Calculated properties

## CuIn4 [I4/mmm]
PET-OMat-S (machine-learned potential) results
remark: doubtful: it relaxed to a cell whose proportions differ from the given one's by over 8%
atomic volume: 23.5 Å3/atom

## TiS2 [P-3m1], +1.2% uniaxial strain along [1-100]
PBE+D3(BJ) results
atomic volume: 18.1 Å3/atom
lab value: unstrained TiS2 (P-3m1): volume = 19.14 Å³/atom (diffraction)